DFT results

| Formula | Space group | Case | Method | Remark | Result | measured |
|---|---|---|---|---|---|---|
| C12H14MnN4O14 | P-1, triclinic | under an applied pressure of 1.5 GPa | rVV10 | doubtful | volume 8.8 Å³/atom | C12H14MnN4O14 (P-1) at ambient pressure: volume = 9.99 Å³/atom (297 K, diffraction) |
| Cd7HgSe7Te | P3m1, trigonal | - | DFT (r2SCAN) | - | lattice parameter a 4.385 Å; cell parameter along the c axis 28.62 Å; mass density 5.812 g/cc; mean nearest-neighbour (NN) spacing 2.673 Å | - |
| MgSn2Bi2 | Cmc21, orthorhombic | - | PET-MAD-S 1.6 (machine-learned potential) | doubtful | lowest zone-centre optic mode frequency (negative when imaginary) 24.64 cm-1 | - |
| Mn2Cd5Ga | Pbam | on the lattice of Mn2Zn5Ga | DFT (r2SCAN) | - | polycrystalline P-wave velocity 5.864 km/s; polycrystalline shear wave velocity 2.767 km/s; θD from the mean sound velocity 386.3 K | - |
| Mg2PbHg9S6Te6 | Cm, monoclinic | - | B3LYP | - | computed direct band gap 0.430 eV | - |
| HfTiP | P-62m, hexagonal | - | TPSS | - | average DOS within approximately ±0.2 eV of the Fermi level 0.885 states/eV per atom | - |
| Ta4P5 | I4/m, tetragonal | - | DFT (r2SCAN) | - | volume 17.0 Å³/atom | - |
| Sc2Sb4O8BrCl | I4/mmm, tetragonal | - | SevenNet-l3i5 (machine-learned potential) | - | volume 15.5 Å³/atom | - |